- CsI in Amm2: GGA-PBE calculated band gap 2.15 eV; vs lab value: CsI (Pm-3m): band gap 6.14 eV (9 K, three-photon spectroscopy)
- hexagonal Ce₃CuGa₂Al₃ in P6̄2m, #189: GGA-PBE calculated band gap 0.00 eV
- trigonal KAu₃S₂ in P3̄m1, #164: HSE calculated band gap 2.31 eV
- monoclinic Na₂NiOsO₆ in P2₁/c, #14: r2SCAN+rVV10 calculated band gap 0.76 eV